{"compound": "TaMo8", "space_group": "I4/mmm", "system": "(110) surface, 13.3 Å film", "method": "DFT-r2SCAN", "calculated electronic band gap [eV]": 0.00}
{"compound": "(100)-oriented perovskite InCrO3 surface", "system": "5.4 Å film", "method": "DFT-HSE06", "remark": "not the ground state", "calculated electronic band gap [eV]": 1.78}
{"compound": "CeCoGe3", "space_group": "I4mm", "method": "DFT-HSE06", "calculated electronic band gap [eV]": 0.00, "measured": "band gap = 0 eV (a metal, no gap)"}
{"compound": "(110)-oriented MgTm surface", "space_group": "Pm-3m", "system": "5.4 Å film", "method": "DFT (LDA)", "calculated electronic band gap [eV]": 0.00}